| crystal | symmetry | case | experiment | method | result |
|---|---|---|---|---|---|
| NaNbO3 | R3m | - | NaNbO3 (natroniobite): density = 4.4 g/cm³ (natural mineral, specific gravity) | r2SCAN | cell parameter a 5.586 angstrom; c-axis lattice parameter 6.913 angstrom; ρ 4.371 g/cm^3; average nearest-neighbor distance 2.011 angstrom; mean separation ⟨d⟩ between sodium and its 12 closest neighbors 2.817 angstrom |
| Li3BiTe4 | Cmmm | - | - | TM | density of states within about 0.2 eV of the Fermi energy 0.197 states/eV per atom |
| Pd2CuSn | P4/mmm | - | - | r2SCAN | formation energy from the elements -0.4 eV atom⁻¹ |
| cubic MgO2 | - | -4.5% biaxial strain in the (001) plane, other dimensions held | MgO2 (Pa-3): optical gap = 4.41 eV (nanostructure, UV-Vis absorption) | HISS | calculated electronic band gap 8.3 eV |
| BaMgN12 | F222 | - | - | r2SCAN-L | conduction-band effective mass 0.84 m_0 |
| SiGe5 | Imm2 | - | - | PBEsol | minimum optical phonon frequency ω_min at the Γ point (imaginary modes negative) 76.66 1/cm |
| BaCaCuAl | R3m | - | - | PBEsol | bulk modulus B_0 19 GPa |
| Ca3NiAl3Si2 | P-62m | - | - | HSEsol+SOC | calculated electronic band gap 0.0 eV |